First-principles data

r²SCAN+U+rVV10 predicts that cobalt(II) hexafluoroantimonate (P-1, No. 2) has an elastic stiffness constant C45 of 0.5 GPa, an elastic stiffness constant C46 of -0.5 GPa and an elastic stiffness constant C56 of -5.4 GPa.

r²SCAN gives IrAu2Zn8 (Immm, No. 71) a (ρλ)_max (worst transport axis) of 24.6 ×10⁻¹⁶ Ω m².

r²SCAN gives BaLaCu2O5 (P4/mmm, No. 123) a volume of 13.2 Å³ per atom.

r²SCAN predicts that Hf2NiRu (P4/mmm, No. 123) has a Hf 5d electron count per atom (filled states) of 3.0, an occupied Hf 5d band centre relative to E_F of -2.88 eV, a Ni 3d electron count per atom (filled states) of 8.8, an occupied Ni 3d band centre relative to E_F of -2.52 eV, a Ru 4d electron count per atom (filled states) of 7.4 and an occupied Ru 4d band centre relative to E_F of -2.95 eV.

r²SCAN predicts that SrLaPt2P2 (P6_3/mmc, No. 194) has a DOS at the Fermi level of 0.21 per eV per atom.

r²SCAN predicts that Sr2Ni4GeP3 (P-4m2, No. 115) has a strontium 4d density of states at the Fermi energy per eV per strontium atom of 0.35, a nickel 3d density of states at the Fermi energy per eV per nickel atom of 0.73, a germanium 4s density of states at the Fermi energy per eV per germanium atom of 0.10, a germanium 4p density of states at the Fermi energy per eV per germanium atom of 0.29 and a phosphorus 3p density of states at the Fermi energy per eV per phosphorus atom of 0.43.

r²SCAN+rVV10 shifted to the HSE06 gap predicts that K2YbI4 (I4/mmm, No. 139) has a n_∞ of 1.74, an electronic contribution to the dielectric constant of 3.03, a real part of the complex refractive index at 589 nm of 1.79, an optical birefringence (λ → ∞) of 0.023, a Δn(589 nm) of 0.037 and an Abbe number of 19.

r²SCAN gives terbium metal (Im-3m, No. 229) a Tb 5d electron count per atom (filled states) of 2.1 and an occupied Tb 5d band centre relative to E_F of -1.06 eV.

r²SCAN predicts that Mg3IrPd2Sn3 (P-62m, No. 189) has a bare conduction-electron plasma energy E_p of 4.37 eV, a minimum principal-axis bare plasma energy ħω_p,min of 4.19 eV, an energy of the lowest plasmon mode of 12.61 eV, a −ε′/ε″ (633 nm) of 0.36, a percentage of solar radiation absorbed by an opaque slab of 39 % and a daylight transmittance of a 10 nm film of 30 %.

r²SCAN gives Cu5O2(SeO3)2Cl2 (P2_1/c, No. 14) a convex hull distance ΔE_hull of 0.0 meV atom⁻¹, a cohesive energy (E_coh) of 3.73 eV/atom and a crystallographic density D_x of 4.83 g/cm^3.

r²SCAN predicts that PdIn6Ge2 (P-62m) has an interband ε_2 at 3 eV of 11 and an interband ε_2 at 5 eV of 3.4.

r²SCAN predicts that Ti5Ta2Al2 (C2/m, No. 12) has a volume of 17.0 Å³ per atom.

r²SCAN gives Co28Al (I-43m, No. 217) a log-log slope of magnetic moment versus volume of 0.49 and a bulk modulus under hydrostatic loading of 215 GPa.

r²SCAN predicts that Tb2CdGe2 (P4/mbm, No. 127) has a real part of the dielectric function at 633 nm of 13 and an imaginary part of the dielectric function at 633 nm of 18.

r²SCAN predicts that InRhPuO6 (P-31c, No. 163) has a conduction-band density-of-states effective mass of 31 m₀, an effective conduction band density of states (300 K) of 4.3e+21 cm⁻³, an E(next same-spin CB) − E(lowest CB) of 0.00 eV, a hole effective mass m_p* of 5.9 m₀, a hole DOS mass m_dh of 6.1 m₀ and an effective density of states in the valence band at room temperature of 3.7e+20 cm⁻³.

In experiments on C5H13ClN2O2 (P21), the volume is 8.52 Å³/atom (100 K, diffraction). r²SCAN+rVV10 gives C5H13ClN2O2 (P2_1, No. 4) a volume of 8.3 Å³ per atom.

r²SCAN gives La(BF4)3 (P6_3/m, No. 176) a ∂E_g/∂p of 138 meV/GPa, a calculated derivative of the band gap with respect to ln V of -2.35 eV, a calculated dE_g^dir/d ln V of -2.34 eV and a bulk modulus under hydrostatic loading of 17.1 GPa.

r²SCAN gives Cu11As3 (Amm2, No. 38) a volume of 12.6 Å³ per atom.

r²SCAN gives La2ZnRhO6 (R-3, No. 148) a (ρλ)_max (worst transport axis) of 452 ×10⁻¹⁶ Ω m² and a spin polarisation of the current of -100 %.

r²SCAN gives Cu6GaO8 (Fm-3m, No. 225) a zz component of the Cu electric-field-gradient tensor in its principal axis system of 1.58 ×10²¹ V/m², an asymmetry parameter of the electric field gradient at Cu of 0.29, a modulus of the copper nuclear quadrupole coupling e²Qq/h of 8.42 MHz, a max. NQR freq. (Cu) of 4.27 MHz, a zz component of the Ga electric-field-gradient tensor in its principal axis system of 4.59 ×10²¹ V/m² and an asymmetry parameter of the electric field gradient at Ga of 0.74.

r²SCAN+rVV10 predicts that LiYCdBr6 (P-31c) has a convex hull distance ΔE_hull of 26 meV atom⁻¹, a cohesive energy (E_coh) of 3.45 eV/atom and a crystallographic density D_x of 4.44 g/cm^3.

r²SCAN gives LaNiOs (Imma, No. 74) a reflectance at a wavelength of 450 nm of 51 %, a reflectance at a wavelength of 550 nm of 56 %, a reflectance at a wavelength of 633 nm of 58 % and a reflectance at a wavelength of 650 nm of 59 %.

r²SCAN predicts that Rb4Hg3F10 (I4/mmm, No. 139) has an electron effective mass of 0.54 m₀.

r²SCAN gives YVSi (P4/nmm, No. 129) a shear elastic modulus of 59.4 GPa, a Young's modulus (Y) of 149 GPa, a ν of 0.26, a crystallographic density D_x of 4.89 g/cm^3, a bulk modulus under hydrostatic loading of 101 GPa and a universal anisotropy factor A_U of 1.6.